We ran r2SCAN-L on ordered Cs0.5Rb0.5KAuSb [#6] (remark: doubtful: it includes the strain energy of another functional's geometry) and found that its energy of mixing from RbKAuSb and CsKAuSb in the Ama2 structure is 0.953 meV/atom.
When Mg2LiInS4 [#121] is calculated with DFT (LDA), the hole mass (harmonic mean over directions) is 0.600 m_e.
When YTaB4 [#191] (on the lattice of YVB4) is calculated with MS1, the calculated band gap is 0.00 eV.
We ran AM05 on MgIrNi2C [#123] and found that its calculated band gap is 0.00 eV.
When TaSi2 [#70] is calculated with optPBE-vdW, the density of states within about 0.2 eV of the Fermi level is 0.254 states/eV per atom.
When scheelite-type SrWO4 is calculated with DFT (r2SCAN) (remark: doubtful: two programs disagree under PBEsol), the density is 6.292 g/cm³. As measured, it has a density of 6.354 g/cm³ (scheelite).
When BeHg3S4 [#121] (-0.5% biaxial strain in the (001) plane) is calculated with DFT-PBEsol, the lowest optical phonon at the zone centre (negative if imaginary) is 29.63 cm⁻¹.
When AlPS4 [#82] is calculated with DFT-PBEsol, the hole mass (harmonic mean over directions) is 0.884 m_e, the shear modulus (Hill average) is 16.34 GPa, the Young's modulus (Hill average) is 40.04 GPa, the elastic constant C11 is 45.74 GPa and the elastic constant C12 is 1.02 GPa.
We ran DFT-PBEsol on zincblende CdSe [#216] (+3% uniaxial strain along [111], other dimensions held) and found that its energy relative to the unstrained cell is 6.285 meV/atom and its uniaxial stress, positive in tension is 2.385 GPa.
We ran DFT (r2SCAN) on NaYAs2O7 [#5] (remark: doubtful) and found that its hole mass (harmonic mean over directions) is 3.691 m_e.
When Ca4CoCuAg2N2 [#139] (on the lattice of Sr4CoCuAg2N2) is calculated with hybrid DFT (HSE06), the net magnetic moment is 0.14 μB/atom.
We ran B3LYP on beta-PbO2 [P42/mnm] (+1.5% biaxial strain in the (110) plane) and found that its volume is 14.8 Å³/atom. In the lab, unstrained PbO2 (P42/mnm) shows a volume of 13.88 Å³/atom (diffraction).
When ordered YSc0.5In0.5N2 [#123] (-0.5% biaxial strain in the (001) plane) is calculated with hybrid DFT (HSE06), the volume is 13.2 Å³/atom.
When NbRuIrCu [#47] is calculated with hybrid DFT (HSE06), the volume is 14.0 Å³/atom.
We ran DFT (r2SCAN) on perovskite GdScO3 (-3% uniaxial strain along [001]) and found that its calculated band gap is 4.44 eV.
When IrRuCu2Al4 [#156] is calculated with DFT-PBEsol, the bulk modulus is 157 GPa.
When ordered LiHgP0.5Sb0.5 [#160] (-1.5% uniaxial strain along [1-100]) is calculated with PET-MAD-S 1.6 (machine-learned potential), the volume is 21.9 Å³/atom.
When Lu4PAsBiSb [#10] (on the lattice of Sc4PAsBiSb) is calculated with DFT-PBEsol, the lowest optical phonon at the zone centre (negative if imaginary) is 60.93 cm⁻¹.
We ran WC on W5MoAl2 [P-4m2] and found that its density of states within about 0.2 eV of the Fermi level is 0.428 states/eV per atom.
When Li4NI [#129] is calculated with PET-MAD-S 1.6+D3(BJ) (machine-learned potential), the formation energy is -0.58 eV/atom.
We ran r2SCAN+D3(BJ)-ATM on AgSn [Cmcm] and found that its density of states within about 0.2 eV of the Fermi level is 0.360 states/eV per atom and its mean Fermi velocity is 10.42 10⁵ m/s.
When V5Ni [#10] is calculated with BEEF-vdW, the density of states within about 0.2 eV of the Fermi level is 1.317 states/eV per atom.
We ran HSE12s on Ti2InN [R-3m] and found that its density of states within about 0.2 eV of the Fermi level is 0.398 states/eV per atom and its mean Fermi velocity is 3.353 10⁵ m/s.
We ran SG4 on β-PtO2 and found that its volume is 10.6 Å³/atom.